## CaF6Mn (R-3)
r2SCAN+U results
net magnetic moment μ: 0.38 Bohr magnetons per atom

## Fe4MnO8Pb (P31m)
r2SCAN+U results
calculated density: 5.62 g cm⁻³
signed distance to the hull of all other phases (positive above): 83 meV atom⁻¹

## Cu2O5S2Sc2Sr3 (I4/mmm)
r2SCAN+rVV10 results
computed lowest direct bandgap: 2.32 eV
measured: band gap 3.1 eV

## Mn19O20Pb (I-4), transition: Curie
r2SCAN+U fit to orders, Monte Carlo results
Curie point from a fit to magnetic orderings: 189 K

## LiB4F13 (P1)
DFT (r2SCAN) results
net magnetic moment μ: 0.00 Bohr magnetons per atom

## hexagonal O2SY2
r2SCAN+rVV10 results
G: 72.3 GPa
E: 183 GPa

## La3Pd5Si (Imma)
DFT (r2SCAN) results
calculated density: 8.56 g cm⁻³
signed distance to the hull of all other phases (positive above): -8 meV atom⁻¹
cohesive energy per atom: 5.02 eV per atom
total DOS at the Fermi energy: 0.473 per eV per atom

## K4LiAl5Te10 (I-4)
HSEsol results
computed lowest direct bandgap: 2.93 eV
computed band-gap energy (incl. SOC): 2.77 eV
calculated density: 3.83 g cm⁻³
signed distance to the hull of all other phases (positive above): 53 meV atom⁻¹